Gd<sub>5</sub>Si<sub>3</sub> in P6<sub>3</sub>/mcm, no. 193 / HSE06+D3 / a-axis lattice constant 8.481 angstrom / c 6.200 angstrom [observed: a = 8.51, c = 6.39 Å (Mn5Si3 type)]
molybdenum(V) fluoride in C2/m, no. 12 / r2SCAN+U+rVV10 / a-axis lattice constant 9.359 angstrom / lattice parameter b 14.082 angstrom / c 4.917 angstrom / lattice parameter β 98.99 ° [observed: a = 9.65, b = 14.245, c = 5.31 Å (293 K, powder XRD, on the paper's own axes)]
pyrite-type platinum diarsenide, with r2SCAN cell and atomic positions / RPA / compression modulus 163 GPa [observed: bulk modulus = 224 GPa (cubic pyrite, powder, synchrotron X-ray diffraction in diamond anvil cell)]
ZrSi2 in Cmcm / revPBE / ΔE<sub>f</sub> -0.64 eV per atom [observed: formation enthalpy = -159 kJ/mol (C49, 298 K)]
diopside (calcium magnesium disilicate), with r2SCAN cell and atomic positions / AFQMC (remark: in a supercell of 20 atoms, carried to the infinite crystal by the RPA) / volume 11.0 Å³ per atom [observed: volume = 10.98 Å³/atom (diffraction)]
CdCl2-type nickel dichloride / revTPSS (remark: it relaxed far from the starting structure) / net magnetic moment μ 0.67 μB/atom
sulvanite Cu3NbSe4 in P-43m / AM05 / volume 22.2 Å³ per atom
C14 ScFe<sub>2</sub> in P6<sub>3</sub>/mmc, no. 194 / DFT-PBEsol / ΔE<sub>f</sub> -0.26 eV per atom
K2SO4 in Pnma / B3LYP / volume 16.3 Å³ per atom [observed: volume = 15.22 Å³/atom (100 K, diffraction)]
Li3Al2 in R-3m / MACE-MPA-0 (a learned potential that was trained on PBE), at its own relaxed structure and not DFT's / ΔE<sub>f</sub> -0.18 eV per atom
alpha-zirconium / DFT-r2SCAN / atomization energy per atom 5.67 eV per atom [observed: cohesive energy = 6.25 eV per atom (hexagonal)]
C15 TaCo<sub>2</sub> in Fd-3m, no. 227 / RPBE / volume 12.9 Å³ per atom [observed: volume = 12.59 Å³/atom (diffraction)]
europium in Im-3m, no. 229 / rev-vdW-DF2 / P-wave velocity 2.12 km/s / shear sound velocity 1.22 km/s / Θ<sub>D</sub> 111 K [observed: Eu (phase not stated): Debye temperature = 118 K (low-temperature limit (0 K))]
arsenous iodide in R-3, no. 148, based on the r²SCAN-rVV10 crystal structure / an optimally tuned hybrid with spin-orbit coupling / calculated VBM–CBM gap 2.86 eV [observed: band gap = 2.08 eV (293 K, indirect, optical absorption)]
Cr3Si-type V<sub>3</sub>Ge / r2SCAN+D3 / volume 13.0 Å³ per atom [observed: volume = 13.61 Å³/atom (diffraction)]
CeCo3B2 (cerium cobalt boride) in P6/mmm / revTPSS / volume 10.7 Å³ per atom [observed: volume = 11.23 Å³/atom (diffraction)]
CrAs in Pnma / revTPSS (remark: in its own antiferromagnetic order) / net magnetic moment μ 0.00 μB/atom [observed: CrAs (zincblende, F-43m): saturation moment per atom = 1.5 μB (film, 300 K, epitaxial on GaAs(001), field in plane, SQUID magnetometry)]
orthorhombic samarium monoaluminate / r2SCANh / c<sub>33</sub> 418 GPa / c<sub>44</sub> 155 GPa / c<sub>66</sub> 155 GPa
Nd3Te4 in I-43d / r2SCAN-L / volume 31.2 Å³ per atom [observed: volume = 29.95 Å³/atom (diffraction)]
antifluorite dilithium sulfide in Fm-3m, no. 225 / r2SCAN0 / volume 15.2 Å³ per atom [observed: volume = 15.62 Å³/atom (diffraction)]
α-samarium metal in R-3m, no. 166 / LAK (remark: 4f moments left out) / spin moment per Sm atom 0.31 μ_B [observed: ordered moment = 0.1 μB (rhombohedral, for Sm)]
PbTaSe<sub>2</sub> in P-6m2, no. 187 / vdW-DF3-opt2 / a-axis lattice constant 3.451 angstrom / c 9.414 angstrom [observed: a = 3.44, c = 9.35 Å (diffraction)]
tetradymite-type Sb2Te2Se in R-3m / revPBE+D3 / P-wave velocity 3.54 km/s / shear sound velocity 2.09 km/s / Θ<sub>D</sub> 215 K
skutterudite CoAs3 in Im-3 / r2SCAN-L / ΔE<sub>f</sub> -0.28 eV per atom